Crystal  Symmetry  System  Method  Remark  Volume per atom [A^3/atom]  experimental value
YScAu  #107  -  SevenNet-l3i5 (machine-learned potential)  -  24.2  -
Ca$_6$PtAg  #38  under uniaxial strain of +2.25% in the [010] direction  rev-vdW-DF2  -  32.1  -
Mg$_2$SeTe  #156  -  PET-OMAD-S (machine-learned potential)  -  29.6  -
Sr$_3$MgAg$_2$  #123  -  PBEsol  -  30.5  -
InSe  #166  -  r2SCAN+D3(BJ)  -  29.7  -
InAl3As2Sb2  R3m  -  PET-OMAD-S (machine-learned potential)  -  27.3  -
CaIn$_2$PbBr$_6$  #146  -  r2SCAN  -  36.9  -
CdHg$_2$ZnS$_4$  #121  -  PET-OMAD-S (machine-learned potential)  -  23.5  -
Sr$_2$Cu$_2$PAs  #187  -  HSE12+SOC  -  21.7  -
LaPd$_2$Ga  #166  -  PET-OMAD-S (machine-learned potential)  -  20.3  -
Cd$_3$HgZn$_2$Te$_3$Se$_3$  #8  -  LDA  -  28.4  -
NaAcTe2  R-3m  -  r2SCAN  -  37.2  -
hexagonal NbB$_2$  -  -  r2SCAN  -  9.3  -
cubic antiperovskite Ca$_3$SnO  -  -  B1WC  -  21.9  volume = 22.59 Å³/atom (diffraction)
AgP$_3$O$_6$  #10  -  SevenNet-l3i5 (machine-learned potential)  -  15.1  -
ZnSc$_2$In  #63  -  optB88-vdW  -  20.5  -
tetragonal scheelite BiVO4  I41/a  -3% biaxial strain in the (110) plane  r2SCAN+rVV10  -  12.2  unstrained BiVO4 (Pbcn): volume = 13.51 Å³/atom (diffraction)
ScHfSb  #129  -  r2SCAN+rVV10  -  22.7  -
Ni$_3$PtAs$_8$  #148  -  PBEsol  -  16.1  -
BaSrMgMoO$_6$  #216  -  PBEsol  -  12.6  -
Sm$_3$CoSn  #221  -  PBEsol  doubtful  26.6  -
CoAsO$_4$  #12  +1.2% biaxial strain parallel to (100)  r2SCAN+rVV10  -  10.4  -
InGa$_3$PSb$_3$  #38  -  PET-MAD-S 1.6 (machine-learned potential)  -  28.2  -
RbCO$_3$  #167  -3.6% biaxial strain parallel to (11-20)  r2SCAN+SOC  -  19.4  unstrained RbCO3 (P21/c): volume = 15.37 Å³/atom (diffraction)